DFT results

trigonal Ti₂Pt₃Se₁₀ in P-3m1 / GFN1-xTB (tight binding) / volume per atom: 18.7 Å³/atom
B2NP in P-4m2 / MACE-MPA-0 (machine-learned potential) (remark: doubtful: it relaxed to a cell whose proportions differ from the given one's by over 8%) / volume per atom: 8.8 Å³/atom
rhombohedral Y₂Sc₅N₇ in R-3m, under biaxial strain of -1.5% in the (0001) plane / PET-OMAD-S (machine-learned potential) / volume per atom: 11.7 Å³/atom
rock-salt calcium monosulfide / PET-OMat-S (machine-learned potential) / volume per atom: 23.4 Å³/atom [expt.: volume = 23.03 Å³/atom (diffraction)]
tetragonal HfRuPdSi₂ in I-4m2 / PET-OMat-S (machine-learned potential) / volume per atom: 15.6 Å³/atom
monoclinic TaNbO₅ in P2/m, under biaxial strain of -1% in the (010) plane / GGA-PBEsol / volume per atom: 12.1 Å³/atom
Zr3HfO8 in P4/mmm, at 4.5 GPa / DFT-LDA / volume per atom: 10.3 Å³/atom
orthorhombic tridymite (silicon(IV) oxide) in C222₁ / non-SCC DFTB (tight binding) / volume per atom: 13.9 Å³/atom [expt.: volume = 15.08 Å³/atom (diffraction)]
orthorhombic CdHgTe₂ in Pmn2₁ / Stillinger-Weber (force field) / volume per atom: 33.8 Å³/atom
cubic LaPbAlHfO₆ in F-43m / GGA-PBE / volume per atom: 12.6 Å³/atom
trigonal Ta₂Nb₃VN₆ in P3m1, P3m1 configuration, 5% heteroatomic pairs / GGA-PBEsol / volume per atom: 10.3 Å³/atom
orthorhombic NbHfP in Pnma / SevenNet-l3i5 (machine-learned potential) / volume per atom: 17.3 Å³/atom
calcium magnesium disilicate diopside, under biaxial strain of +1% in the (001) plane / PET-OMat-S (machine-learned potential) / volume per atom: 11.6 Å³/atom [expt.: unstrained CaMgSi2O6 (C2/c): volume = 10.96 Å³/atom (297 K, diffraction)]
rhombohedral NBT in R3 / GGA-PBE / volume per atom: 12.1 Å³/atom
tetragonal Ba₂BiNbO₆ in I4/m / GGA-PBEsol / volume per atom: 15.5 Å³/atom
monoclinic HfSnSi₂O₈ in Pm / r²SCAN / volume per atom: 10.0 Å³/atom
tetragonal Pb₄SnSe₅ in I4/mmm, -0.8% uniaxial strain parallel to [001] / PET-OMAD-S (machine-learned potential) / volume per atom: 27.8 Å³/atom
tetragonal HfZrS₄ in P4/nbm / GGA-PBE / volume per atom: 20.6 Å³/atom
monoclinic HfZr₅N₆ in Cm, under biaxial strain of -0.8% in the (001) plane / PET-MAD-S 1.6 (machine-learned potential) / volume per atom: 11.8 Å³/atom
rhombohedral PbB₂GeO₆ in R-3, under biaxial strain of +3% in the (0001) plane / SevenNet-0 (machine-learned potential) / volume per atom: 11.6 Å³/atom
tetragonal SnSi₅ in I-4m2 / GFN1-xTB (tight binding) / volume per atom: 23.4 Å³/atom
rhombohedral Li₄PdCdGa₂ in R3m / GGA-PBE / volume per atom: 15.6 Å³/atom
rhombohedral copper(I) gallium oxide in R3m, +0.5% uniaxial strain parallel to [1-100] / MACE-MPA-0 (machine-learned potential) / volume per atom: 12.6 Å³/atom [expt.: unstrained CuGaO2 (R-3m): volume = 11.32 Å³/atom (diffraction)]
Ba4Zr3SnO12 in P4/mmm, +1% biaxial strain in the (001) plane / r²SCAN / volume per atom: 14.9 Å³/atom